First-principles data

Al₂BN₆Sc₃ (Cm) was studied in optB88-vdW, where its effective mass of electrons equals 0.88 m₀.
C₂NbTa (Pmm2) was studied in SCAN, where its mean atomic volume equals 11.4 Å^3/atom.
Ga₃PSb₂ (I4/mmm) was studied in PET-OMAD-S (machine-learned potential) (remark: doubtful: it relaxed to a cell whose proportions differ from the given one's by over 8%), where its mean atomic volume equals 21.0 Å^3/atom.
Within DFT-LDA, ClMoPZr (Pmm2) is found to have a mean atomic volume of 16.4 Å^3/atom.
Within r2SCAN meta-GGA, beta-Si3N4 (P63/m) (at 6 GPa) is found to have a mean atomic volume of 10.2 Å^3/atom. As measured, Si3N4 (P63/m) at ambient pressure has a volume of 10.42 Å³/atom (diffraction).
Within r2SCAN+D3(BJ), HgLiMg₂ (Fm3̄m) is found to have a C44 of 57.44 GPa, a Poisson's ratio νH in the Hill approximation of 0.223, a polycrystalline longitudinal sound velocity of 4.138 km/s, a speed of sound (shear waves, polycrystal) of 2.471 km/s and a θD from elastic constants of 306.9 K.
AsCl₆CuK₂ (Fm3̄m) was studied in rSCAN, where its harmonic mean of the directional hole effective masses equals 0.353 m₀.
MnTi2O4 (Fd-3m) (+1.5% uniaxial strain along [110]) was studied in CHGNet 0.3.0 (machine-learned potential), where its mean atomic volume equals 11.6 Å^3/atom.
Within DFT (PBE), AlBiMn₄Pd₂ (Cm) (remark: not the ground state) is found to have a theoretical VBM–CBM gap of 0.00 eV.
Within r2SCAN meta-GGA, O₆Pb₂SnZr (P4mm) (P4mm atomic arrangement with 33% mixed pairs) is found to have a mean atomic volume of 14.2 Å^3/atom.
spinel CdCr₂S₄ (Fd3̄m) was studied in r2SCAN meta-GGA, where its effective mass of electrons equals 0.30 m₀.
Ni₄SiTb (Cmmm) (-1% (001) biaxial strain) was studied in DFT (PBE), where its unit-cell edge length a equals 5.025 angstrom, its b-axis lattice constant equals 8.093 angstrom, its unit-cell edge length c equals 3.987 angstrom, its density equals 8.638 g cm⁻³, its mean nearest-neighbour (NN) spacing equals 2.440 angstrom and its shortest Si–neighbor distance in the first coordination shell equals 2.374 angstrom. Experiment gives Ni4SiTb (Cmmm) a = 5.058, b = 8.213, c = 3.948 Å (298 K, powder X-ray diffraction, on the paper's own axes).
ScAg2In (Fm-3m) was studied in rVV10, where its density of states N(E) averaged over approximately EF ± 0.2 eV equals 0.418 states/eV per atom and its average Fermi velocity equals 6.037 10⁵ m/s.
Within HSE06 hybrid DFT, O₄SnZr (C2) is found to have a theoretical VBM–CBM gap of 4.33 eV.
Within SCAN, Si₂TiV (P2₁/m) is found to have a density of states N(E) averaged over approximately EF ± 0.2 eV of 0.618 states/eV per atom.
Within r2SCAN meta-GGA, BrCl₅Na₆ (Cmmm) (-1% (010) biaxial strain) is found to have a theoretical minimum direct band gap of 5.655 eV.
Within HSE06@PBE, a 2D sheet of GaTe₂Tl (-0.75% in-plane uniaxial strain perpendicular to the shortest lattice vector) is found to have a theoretical VBM–CBM gap of 1.17 eV.
Within GFN1-xTB (tight binding), W3MoSSe7 (P3m1) is found to have a mean atomic volume of 18.8 Å^3/atom.
Within MACE-MPA-0 (machine-learned potential), C₅Si₄Sn (I4̄m2) (+1.5% (001) biaxial strain) is found to have a mean atomic volume of 11.7 Å^3/atom.
Al₂SSe (P3m1) was studied in MACE-MPA-0+D3(BJ) (machine-learned potential), where its mean atomic volume equals 23.6 Å^3/atom.
AsCrFeO₅ (C2/c) was studied in PBE+U, where its highest spin moment of any atom equals 3.760 μB.
CoCuIn₂ (P4/mmm) was studied in SevenNet-0 (machine-learned potential) (remark: not the ground state; doubtful: it relaxed to a cell whose proportions differ from the given one's by over 8%), where its mean atomic volume equals 16.2 Å^3/atom.
beta-Sn (I41/amd) (+2% biaxial strain in the (001) plane) was studied in DFT (PBE) (remark: doubtful), where its strain energy equals 6.383 meV per atom.
O₂Ti (P3₁21) (uniaxial strain ∥ [0001]: +1%) was studied in rSCAN, where its theoretical VBM–CBM gap equals 3.76 eV. In experiments on unstrained O2Ti (phase not stated), the band gap is 3.0 eV (bulk).
HfN₃TaZr (P3m1) (at a pressure of 20 GPa) was studied in DFT (PBE), where its density of states N(E) averaged over approximately EF ± 0.4 eV equals 0.343 states/eV per atom.
Within DFT (PBE), As₂BaCoFe (I4̄m2) (-1% (001) biaxial strain) is found to have a unit-cell edge length a of 3.882 angstrom, a unit-cell edge length c of 13.04 angstrom, a density of 6.791 g cm⁻³, a mean nearest-neighbour (NN) spacing of 2.533 angstrom, a shortest Fe–neighbor distance in the first coordination shell of 2.317 angstrom and a longest Fe bond length in the first coordination shell of 2.317 angstrom.
Within DFT (PBE), GeO₆Si₂ (C222) (uniaxial strain ∥ [010]: +3%) is found to have a theoretical VBM–CBM gap of 4.28 eV.
Within DFT (PBEsol), Ni15Al4Ge (P4/mmm) (+0.75% shear strain between [110] and [001]) (remark: doubtful) is found to have a density of states N(E) averaged over approximately EF ± 0.4 eV of 0.813 states/eV per atom and a spin polarisation of the electronic states near the Fermi level of -24.14 %.
Within DFT (PBEsol), CoRuSi₂V₂ (R3̄m) (-1% (0001) biaxial strain) is found to have a unit-cell edge length a of 3.732 angstrom, a unit-cell edge length c of 21.08 angstrom, a density of 6.232 g cm⁻³, a mean nearest-neighbour (NN) spacing of 2.380 angstrom, a shortest Ru–neighbor distance in the first coordination shell of 2.427 angstrom and a longest Ru bond length in the first coordination shell of 2.566 angstrom.
Within DFT (PBEsol), CdZnSeTe (R3m) is found to have a unit-cell edge length a of 3.949 angstrom, a unit-cell edge length c of 20.03 angstrom, a density of 7.080 g cm⁻³ and a mean nearest-neighbour (NN) spacing of 2.754 angstrom.
Ge₃PdPt₃Si (Pm) (+1.6% (010) biaxial strain) was studied in DFT (PBE), where its mean atomic volume equals 16.8 Å^3/atom.
AlHO₂ (Pmmn) was studied in MACE-MPA-0+D3(BJ) (machine-learned potential), where its mean atomic volume equals 8.4 Å^3/atom. Measurements on AlHO2 (Pnma) find a volume of 7.38 Å³/atom (diffraction).